* Se incorporated into Al24Ga24N48: HSE (32% exact exchange) formation energy ΔEf from strain-free parent binaries 11 meV per cation
* hexagonal LaRh6Ge4 (lanthanum rhodium germanide) in P-6m2, #187: r²SCAN calculated energy band gap 0.00 eV
* rhombohedral ZrNI in R-3m, #166: r2SCAN+D4 net spin moment 0.00 μB/atom
* orthorhombic LuOF in Fddd, #70: r²SCAN calculated density 9.27 g/cm3, decomposition energy ΔEd (compound minus competing phases) 52 meV atom⁻¹, E_coh 6.78 eV per atom
* trigonal TiInAsO6 in P312, #149: NEVPT2 E(⁴T_2) of Cr³⁺ 1.41 eV, Cr³⁺ ⁴T1(F) band energy 2.28 eV
* MgZn4Cl10 in R-3m: r2SCAN+rVV10 self-trapping energy for holes 0.54 eV, STH level depth 1.89 eV, hole hopping activation energy Ea 0.11 eV
* TiRe (B2) (Re richness: 0.3): VASP (PBEsol) γ_avg 1.93 J m⁻², A_{100}/A_total 88.4 %, work function variability 80 meV, averaged surface stress 0.578 N/m
* Hg3PCl3 in P-3m1: r²SCAN formation energy from the elements -0.60 eV per atom
* Si: silicon with 1 N and 1 H added, and 3 Si removed, in charge state −2, structure fef352: our DFT code (PBEsol) E − E_start -1.58 eV
* monoclinic SnPbGe2S4 in Pm, #6: rev-vdW-DF2 net spin moment 0.00 μB/atom
* β′-CdAg, (221) slab: r²SCAN γ_surf 0.93 J m⁻²
* wolframite-type TaScO4 in P2/c, #13: r²SCAN formation energy from the elements -3.48 eV per atom
* reedmergnerite (NaSi3BO8): GGA-PBEsol calculated density 2.74 g/cm3 [experimental value: density 2.78 g/cm³ (reedmergnerite, measured specific gravity)]
* hexagonal Ta2RbPSe2 in P63/mmc, #194, (0001) slab: r2SCAN+rVV10 γ_surf 0.42 J m⁻²
* half-Heusler SnNiZr in F-43m, #216: HSE calculated Eg^dir 1.23 eV [experimental value: smallest direct gap 1.0 eV (half-Heusler, single crystal, optical reflectivity with Kramers-Kronig analysis)]
* monoclinic MgScAlO4 (magnesium scandium aluminum oxide) in P2/m, #10: a hybrid's calculation of manganese's light (HSE06 ΔSCF on r2SCAN+U's structure, scaled to measurement) Mn⁴⁺ ²E emission energy 1.95 eV
* rock-salt ZnS, (331) slab: GGA-PBE (remark: perhaps lowered by a distortion) γ_surf 0.08 J m⁻²
* pyrite-type ZnS2: r²SCAN (remark: without LO-TO splitting) highest phonon wavenumber at q = 0 (without LO–TO splitting) 502 1/cm
* Al3InP4 on +1.4%-strained GaP (anion first): our DFT code (LDA) (remark: positive if it keeps its carrier in the second material) ΔEv 0.429 eV, conduction-band offset ΔEc -0.0867 eV
* KPdTe in P4/nmm, (100) surface: r2SCAN+rVV10 work function Φ 3.14 eV
* orthorhombic LiCl·H2O in Imma, #74: r²SCAN volume per atom 11.2 Å³ per atom [experimental value: LiH2ClO (Cmcm): volume 11.26 Å³/atom (173 K, diffraction)]
* rhombohedral YNbN2 (yttrium niobium nitride) in R-3m, #166: r²SCAN formation energy from the elements -1.56 eV per atom
* tetragonal Ti3Nb2Ge3 (titanium niobium germanide) in I4/m, #87: r²SCAN calculated density 7.05 g/cm3, decomposition energy ΔEd (compound minus competing phases) 18 meV atom⁻¹, E_coh 5.47 eV per atom, N(EF) 0.67 per eV per atom
* Mg–P complex in Ga35In1N36: HSE06 level and multiphonon plus radiative capture, with detailed balance DLTS peak position 545 K